{"compound": "PbCN2", "space_group": "Pnma", "method": "rev-vdW-DF2", "cell volume per atom [A^3/atom]": 15.8, "experiment": "PbCN2 (Pna21): volume 15.75 Å³/atom (diffraction)"}
{"compound": "CuLi4NCl2", "space_group": "Immm", "system": "(100) slab, 7.2 Å thick film", "method": "HSEsol", "electron affinity (EA) [eV]": 2.38}
{"compound": "SnCaTeO6", "space_group": "P312", "method": "r²SCAN+D3(BJ)-ATM", "theoretical E_g^dir [eV]": 3.834}
{"compound": "Al2NbZr3C2", "space_group": "P3m1", "system": "neutral Al vacancy defect (next to 6 Al, 3 Nb and 3 Zr), 32-atom cell, μ_i = μ_i(pure element)", "method": "mBEEF", "remark": "doubtful: it includes the strain energy of another functional's geometry", "energy of formation [eV]": 3.16}